First-principles data

| Formula | Symmetry | observed | Method | Remark | Result |
|---|---|---|---|---|---|
| tetragonal AgBa2O6W | I4/mmm, No. 139 | - | DFT (r2SCAN) | - | largest atom-resolved magnetic moment 0.32 μB; μ_0M_s 0.05 T; magnitude of the spin polarization at the Fermi level 16 %; ferromagnetic stabilization energy relative to the lowest competing magnetic order 6 meV per magnetic atom |
| tetragonal FeO4Sb | P-421m, No. 113 | - | hybrid DFT (HSE06) | - | largest atom-resolved magnetic moment 4.04 μB; μ_0M_s 0.00 T; ferromagnetic stabilization energy relative to the lowest competing magnetic order -80 meV per magnetic atom |
| monoclinic GeLi2MnO4 | Pc, No. 7 | - | DFT (r2SCAN) | - | largest atom-resolved magnetic moment 3.98 μB; μ_0M_s 0.00 T; ferromagnetic stabilization energy relative to the lowest competing magnetic order -4 meV per magnetic atom |
| WCrRe2B2 | Fmm2 | - | DFT (r2SCAN) | - | largest atom-resolved magnetic moment 1.49 μB; μ_0M_s 0.23 T; magnitude of the spin polarization at the Fermi level 16 %; ferromagnetic stabilization energy relative to the lowest competing magnetic order 22 meV per magnetic atom |
| hexagonal Cl5K3V | P63/mcm, No. 193 | - | r²SCAN+rVV10 | - | largest atom-resolved magnetic moment 2.48 μB; μ_0M_s 0.00 T; ferromagnetic stabilization energy relative to the lowest competing magnetic order -35 meV per magnetic atom |
| tetragonal GeLaNNi | P4/nmm, No. 129 | - | DFT (r2SCAN) | the magnetic order is undecided | largest atom-resolved magnetic moment 0.35 μB; μ_0M_s 0.00 T; magnitude of the spin polarization at the Fermi level 0.0 %; ferromagnetic stabilization energy relative to the lowest competing magnetic order -3 meV per magnetic atom |
| hexagonal BaMn2NaO6 | P63/mmc, No. 194 | - | r²SCAN+U | - | largest atom-resolved magnetic moment 2.44 μB; μ_0M_s 0.00 T; ferromagnetic stabilization energy relative to the lowest competing magnetic order -68 meV per magnetic atom |
| trigonal Ba3NiO9Ta2 | P-3m1, No. 164 | - | r²SCAN+U | - | largest atom-resolved magnetic moment 1.74 μB; μ_0M_s 0.00 T; ferromagnetic stabilization energy relative to the lowest competing magnetic order -1 meV per magnetic atom |
| monoclinic Cr3NbO8 | P21/c, No. 14 | - | r²SCAN+U | - | largest atom-resolved magnetic moment 2.11 μB; μ_0M_s 0.67 T; magnitude of the spin polarization at the Fermi level 100 %; ferromagnetic stabilization energy relative to the lowest competing magnetic order 18.6 meV per magnetic atom |
| CrNiP | P-62m | CrNiP (Pnma): saturation moment per atom 0.272 μB (polycrystal, 4.2 K, SQUID magnetometry) | DFT (r2SCAN) | - | largest atom-resolved magnetic moment 2.88 μB; μ_0M_s 0.99 T; magnitude of the spin polarization at the Fermi level 50 %; ferromagnetic stabilization energy relative to the lowest competing magnetic order 59 meV per magnetic atom |
| tetragonal AgF4Hg | P4/mbm, No. 127 | - | DFT (r2SCAN) | - | largest atom-resolved magnetic moment 0.57 μB; μ_0M_s 0.00 T; ferromagnetic stabilization energy relative to the lowest competing magnetic order -8 meV per magnetic atom |
| tetragonal Ni3O10Pr4 | - | - | r²SCAN+U | 4f moments left out; the magnetic order is undecided | largest atom-resolved magnetic moment 1.39 μB; μ_0M_s 0.23 T; magnitude of the spin polarization at the Fermi level 100 %; ferromagnetic stabilization energy relative to the lowest competing magnetic order 0.0 meV per magnetic atom |
| molysite (FeCl3) | R-3 | ordered moment 4.3 μB (for Fe, 4.2 K) | r²SCAN+U+rVV10 | - | largest atom-resolved magnetic moment 4.06 μB; μ_0M_s 0.00 T; ferromagnetic stabilization energy relative to the lowest competing magnetic order -4 meV per magnetic atom |
| trigonal GdLaO3 | P3m1, No. 156 | - | DFT (r2SCAN) | - | largest atom-resolved magnetic moment 6.85 μB; μ_0M_s 0.00 T; ferromagnetic stabilization energy relative to the lowest competing magnetic order -1 meV per magnetic atom |
| tetragonal BeMn2Ni | P4mm, No. 99 | - | r²SCAN+rVV10 | - | largest atom-resolved magnetic moment 3.60 μB; μ_0M_s 0.00 T; magnitude of the spin polarization at the Fermi level 0.0 % |
| monoclinic FeKS2 | C2/c, No. 15 | ordered moment 2.43 μB (powder, for Fe, neutron diffraction) | r²SCAN+rVV10 | - | largest atom-resolved magnetic moment 3.21 μB; μ_0M_s 0.00 T |
| orthorhombic CsMnScTe3 | Cmcm, No. 63 | - | DFT (r2SCAN) | - | largest atom-resolved magnetic moment 4.22 μB; μ_0M_s 0.00 T; ferromagnetic stabilization energy relative to the lowest competing magnetic order -74 meV per magnetic atom |
| tetragonal Ni5Pt4V3 | I4/mmm, No. 139 | - | DFT (r2SCAN) | - | largest atom-resolved magnetic moment 1.19 μB; μ_0M_s 0.00 T; magnitude of the spin polarization at the Fermi level 0.0 %; ferromagnetic stabilization energy relative to the lowest competing magnetic order -37 meV per magnetic atom |
| orthorhombic Fe2Mn4Si3 | Amm2, No. 38 | - | DFT (r2SCAN) | - | largest atom-resolved magnetic moment 3.21 μB; μ_0M_s 1.68 T; magnitude of the spin polarization at the Fermi level 61 %; ferromagnetic stabilization energy relative to the lowest competing magnetic order 34 meV per magnetic atom |
| trigonal Cl2Mn2PtS3 | P-3m1, No. 164 | - | r²SCAN+rVV10 | - | largest atom-resolved magnetic moment 4.32 μB; μ_0M_s 0.00 T; ferromagnetic stabilization energy relative to the lowest competing magnetic order -71 meV per magnetic atom |
| NaCl-type BiGd | - | - | r²SCAN+rVV10 | - | largest atom-resolved magnetic moment 7.10 μB; μ_0M_s 0.00 T; magnitude of the spin polarization at the Fermi level 0.0 %; ferromagnetic stabilization energy relative to the lowest competing magnetic order -12 meV per magnetic atom |
| monoclinic CoCs2O5V | P21, No. 4 | - | DFT (r2SCAN) | - | largest atom-resolved magnetic moment 2.59 μB; μ_0M_s 0.00 T; ferromagnetic stabilization energy relative to the lowest competing magnetic order -176 meV per magnetic atom |
| monoclinic O3Tl2V | P21/m, No. 11 | - | r²SCAN+U | the magnetic order is undecided | largest atom-resolved magnetic moment 0.71 μB; μ_0M_s 0.11 T; ferromagnetic stabilization energy relative to the lowest competing magnetic order 0.0 meV per magnetic atom |
| NiMnF4 | C2/m | - | r²SCAN+U | the magnetic order is undecided | largest atom-resolved magnetic moment 4.36 μB; μ_0M_s 0.52 T; ferromagnetic stabilization energy relative to the lowest competing magnetic order -9.6 meV per magnetic atom |
| NiMnS2 | P-3m1 | - | DFT (r2SCAN) | - | largest atom-resolved magnetic moment 4.44 μB; μ_0M_s 1.25 T |
| VFeH | P4/nmm | - | DFT (r2SCAN) | - | largest atom-resolved magnetic moment 2.68 μB; μ_0M_s 0.00 T; magnitude of the spin polarization at the Fermi level 0.0 % |
| monoclinic CoFe3O6 | Cm, No. 8 | - | r²SCAN+U | - | largest atom-resolved magnetic moment 3.89 μB; μ_0M_s 0.11 T; ferromagnetic stabilization energy relative to the lowest competing magnetic order -266 meV per magnetic atom |
| rhombohedral Fe4KO8Rb | R3, No. 146 | - | DFT (r2SCAN) | - | largest atom-resolved magnetic moment 3.70 μB; μ_0M_s 0.11 T; magnitude of the spin polarization at the Fermi level 100 %; ferromagnetic stabilization energy relative to the lowest competing magnetic order -256 meV per magnetic atom |
| triclinic Ba4C2CrFeO10 | P1, No. 1 | - | r²SCAN+U+rVV10 | - | largest atom-resolved magnetic moment 3.36 μB; μ_0M_s 0.00 T; ferromagnetic stabilization energy relative to the lowest competing magnetic order -17 meV per magnetic atom |
| hexagonal AlCo7 | P-6m2, No. 187 | - | DFT (r2SCAN) | - | largest atom-resolved magnetic moment 1.95 μB; μ_0M_s 1.54 T; magnitude of the spin polarization at the Fermi level 66 %; ferromagnetic stabilization energy relative to the lowest competing magnetic order 124 meV per magnetic atom |
| orthorhombic B4CrGaMn2 | Pmmm, No. 47 | - | DFT (PBEsol) | - | largest atom-resolved magnetic moment 1.10 μB; μ_0M_s 0.00 T; magnitude of the spin polarization at the Fermi level 0.0 %; ferromagnetic stabilization energy relative to the lowest competing magnetic order -35 meV per magnetic atom |
| orthorhombic FeO3Rb2 | Cmcm, No. 63 | - | DFT (r2SCAN) | - | largest atom-resolved magnetic moment 2.88 μB; μ_0M_s 0.00 T; ferromagnetic stabilization energy relative to the lowest competing magnetic order -149 meV per magnetic atom |